First-principles data

Ti2Zn2C in R-3m; BLYP; electronic density of states near the Fermi level (within about 0.2 eV): 0.420 states/eV per atom
Pt6CdAg3 in Pm, +1.5% biaxial strain in the (010) plane; r²SCAN; electronic density of states near the Fermi level (within about 0.2 eV): 0.560 states/eV per atom; half-trace of the in-plane stress tensor (compression negative): 4.579 GPa
W2NbS3Se3 in Cm; LDA; electronic density of states near the Fermi level (within about 0.2 eV): 0.339 states/eV per atom
Ni2Ga2Al in P-3m1, +1% biaxial strain in the (0001) plane; TPSS; electronic density of states near the Fermi level (within about 0.2 eV): 0.283 states/eV per atom
TaNb2Mo3 in Amm2; MS1; electronic density of states near the Fermi level (within about 0.2 eV): 0.633 states/eV per atom
Fe3Ge in Fm-3m; WC; electronic density of states near the Fermi level (within about 0.2 eV): 0.839 states/eV per atom; Fermi-surface average of vF: 3.345 10⁵ m/s; spin polarisation of the electronic states near the Fermi level: -26.53 %; largest local spin magnetic moment μ_spin: 2.528 μ_B; vs measured: Fe3Ge (Pm-3m): ordered moment 2.2 μB (for Fe, by magnetisation measurements)
Ba2CuNiGe6 in Amm2; HSE; electronic density of states near the Fermi level (within about 0.2 eV): 0.278 states/eV per atom
BaMgAl in I4/mmm, +1% uniaxial strain along [110]; HSEsol; electronic density of states near the Fermi level (within about 0.2 eV): 0.564 states/eV per atom; elastic strain energy: 0.539 meV/atom; axial stress under uniaxial loading (tensile positive): 0.476 GPa
BaInGa3 in I-4m2, +1% biaxial strain in the (001) plane; r²SCAN-L; electronic density of states near the Fermi level (within about 0.2 eV): 0.266 states/eV per atom; elastic strain energy: 1.080 meV/atom; half-trace of the in-plane stress tensor (compression negative): 0.693 GPa
ZrV2 in I4/mmm; HSE; electronic density of states near the Fermi level (within about 0.2 eV): 0.800 states/eV per atom; Fermi-surface average of vF: 3.156 10⁵ m/s
W2HfSi2C5 in P3m1; LDA; electronic density of states near the Fermi level (within about 0.2 eV): 0.542 states/eV per atom
MnFe5P in P4/mmm; GGA-PBEsol (remark: doubtful); electronic density of states near the Fermi level (within about 0.2 eV): 1.024 states/eV per atom; spin polarisation of the electronic states near the Fermi level: -26.82 %; largest local spin magnetic moment μ_spin: 2.272 μ_B
Ti3Ge in Pm-3n; revTPSS; electronic density of states near the Fermi level (within about 0.2 eV): 1.483 states/eV per atom
RbMoSeO6 in P312, on the lattice of RbMoTeO6; r²SCAN (remark: doubtful: a missing or small moment may come from starting with too little spin, or none); electronic density of states near the Fermi level (within about 0.2 eV): 0.172 states/eV per atom
Ni4PtAl5 in P4/mmm; GGA-PBEsol; electronic density of states near the Fermi level (within about 0.2 eV): 0.403 states/eV per atom; polycrystalline shear modulus in the Voigt-Reuss-Hill approximation: 63.96 GPa; isotropic Young's modulus in the Voigt–Reuss–Hill (VRH) scheme: 171.4 GPa; C11: 208.9 GPa; C12: 158.4 GPa; C13: 163.4 GPa; vs measured: Ni4PtAl5 (alloy, Pm-3m): Young's modulus 184 GPa (scanning acoustic microscopy and depth-sensing indentation)
LiAg3 in Pm-3m, on the lattice of PtAg3; r²SCAN (remark: doubtful); electronic density of states near the Fermi level (within about 0.2 eV): 0.323 states/eV per atom; Fermi-surface average of vF: 10.11 10⁵ m/s